{"compound": "Pb5STe4", "space_group": "Imm2", "method": "MACE-MPA-0 (machine-learned potential)", "remark": "without LO-TO splitting", "top zone-centre optical mode [1/cm]": 194}
{"compound": "Ag2CuAl2", "space_group": "I4mm", "method": "DFT-PBEsol", "remark": "without LO-TO splitting", "top zone-centre optical mode [1/cm]": 329}
{"compound": "Ag3ZrS4", "space_group": "P-43m", "method": "DFT-PBEsol", "remark": "without LO-TO splitting", "top zone-centre optical mode [1/cm]": 377}
{"compound": "TiGeSi2O8", "space_group": "Pm", "method": "rigid-ion Morse (force field)", "remark": "without LO-TO splitting", "top zone-centre optical mode [1/cm]": 979}
{"compound": "Hg6S2SeTe3", "space_group": "P3m1", "method": "SevenNet-l3i5 (machine-learned potential)", "remark": "without LO-TO splitting", "top zone-centre optical mode [1/cm]": 223}
{"compound": "C6H12Cl2HgN4S3", "space_group": "P-1", "method": "SevenNet-0+D3(BJ) (machine-learned potential)", "remark": "without LO-TO splitting", "top zone-centre optical mode [1/cm]": 3478}
{"compound": "Ga2InBAs4", "space_group": "P-4m2", "method": "GFN1-xTB (tight binding)", "remark": "without LO-TO splitting", "top zone-centre optical mode [1/cm]": 517}
{"compound": "RuMnV4", "space_group": "P4/mmm", "method": "MACE-MPA-0 (machine-learned potential)", "remark": "without LO-TO splitting", "top zone-centre optical mode [1/cm]": 328}
{"compound": "Nb4Ge2BC", "space_group": "P312", "method": "MACE-MPA-0 (machine-learned potential)", "remark": "without LO-TO splitting", "top zone-centre optical mode [1/cm]": 626}
{"compound": "C10H16O5", "space_group": "P1", "system": "at 2 GPa", "method": "rVV10", "remark": "without LO-TO splitting", "top zone-centre optical mode [1/cm]": 3305}
{"compound": "W2TiSiC4", "space_group": "P3m1", "method": "hybrid DFT (HSE06)", "remark": "without LO-TO splitting", "top zone-centre optical mode [1/cm]": 762}
{"compound": "In2Al5P3Bi4", "space_group": "R3m", "method": "PET-OMat-S (machine-learned potential)", "remark": "without LO-TO splitting", "top zone-centre optical mode [1/cm]": 405}
{"compound": "CdAgF3", "space_group": "Pm-3m", "method": "DFT-PBEsol", "remark": "without LO-TO splitting", "top zone-centre optical mode [1/cm]": 482}
{"compound": "Sc4Sb2PS", "space_group": "P4/mmm", "method": "DFT-PBEsol", "remark": "without LO-TO splitting", "top zone-centre optical mode [1/cm]": 297}
{"compound": "InCu4Zn", "space_group": "F-43m", "method": "PET-OMat-S (machine-learned potential)", "remark": "without LO-TO splitting", "top zone-centre optical mode [1/cm]": 322}
{"compound": "Ga3Fe7", "space_group": "C2/m", "method": "DFT-PBEsol", "remark": "without LO-TO splitting", "top zone-centre optical mode [1/cm]": 295}
{"compound": "BiZn4Se2Cl", "space_group": "I4/mmm", "method": "MACE-MPA-0 (machine-learned potential)", "remark": "without LO-TO splitting", "top zone-centre optical mode [1/cm]": 170}
{"compound": "Cs6H4ClF", "space_group": "C2/m", "method": "PET-MAD-S 1.6 (machine-learned potential)", "remark": "without LO-TO splitting", "top zone-centre optical mode [1/cm]": 684}
{"compound": "Pd15Pt", "space_group": "P-6m2", "method": "EAM (force field)", "remark": "without LO-TO splitting", "top zone-centre optical mode [1/cm]": 217}
{"compound": "SnMg5Se4Te2", "space_group": "Pmm2", "method": "PET-OMAD-S (machine-learned potential)", "remark": "without LO-TO splitting", "top zone-centre optical mode [1/cm]": 257}
{"compound": "Ag4Au5Zn", "space_group": "P2/m", "method": "DFT-PBEsol", "remark": "without LO-TO splitting", "top zone-centre optical mode [1/cm]": 169}
{"compound": "W3CP", "space_group": "Cmcm", "method": "SevenNet-l3i5 (machine-learned potential)", "remark": "doubtful: it relaxed to a cell whose proportions differ from the given one's by over 8%; without LO-TO splitting", "top zone-centre optical mode [1/cm]": 570}
{"compound": "Ag8Sn3", "space_group": "C2/m", "method": "DFT (r2SCAN)", "remark": "without LO-TO splitting", "top zone-centre optical mode [1/cm]": 135}
{"compound": "FeRhPdMn", "space_group": "I-4m2", "method": "PET-OMat-S (machine-learned potential)", "remark": "doubtful: it relaxed to a cell whose proportions differ from the given one's by over 8%; without LO-TO splitting", "top zone-centre optical mode [1/cm]": 211}
{"compound": "Ga2K2IBr5", "space_group": "P1", "method": "DFT-PBEsol", "remark": "without LO-TO splitting", "top zone-centre optical mode [1/cm]": 210}
{"compound": "C8H18N2O4", "space_group": "C2/m", "system": "at 4.5 GPa", "method": "HSE06+D3(BJ)", "remark": "without LO-TO splitting", "top zone-centre optical mode [1/cm]": 3220}
{"compound": "BiSn2Au", "space_group": "R-3m", "method": "PET-OMat-S (machine-learned potential)", "remark": "without LO-TO splitting", "top zone-centre optical mode [1/cm]": 120}
{"compound": "Ta3Bi4LiO14", "space_group": "C2/c", "method": "DFT-PBEsol", "remark": "without LO-TO splitting", "top zone-centre optical mode [1/cm]": 857}
{"compound": "Fe2CrCSn", "space_group": "P4/mmm", "method": "MACE-MPA-0 (machine-learned potential)", "remark": "without LO-TO splitting", "top zone-centre optical mode [1/cm]": 548}
{"compound": "Zn3AuCa", "space_group": "I4mm", "method": "PET-OMat-S (machine-learned potential)", "remark": "without LO-TO splitting", "top zone-centre optical mode [1/cm]": 191}
{"compound": "CdHgSSe", "space_group": "R3m", "method": "Stillinger-Weber (force field)", "remark": "without LO-TO splitting", "top zone-centre optical mode [1/cm]": 357}
{"compound": "SrAlGeH", "space_group": "P3m1", "system": "-1% biaxial strain in the (10-10) plane", "experiment": "unstrained SrAlGeH (P3m1): highest zone-centre phonon 1250 cm⁻¹ (powder, infrared and inelastic neutron scattering)", "method": "SevenNet-0 (machine-learned potential)", "remark": "without LO-TO splitting", "top zone-centre optical mode [1/cm]": 1004}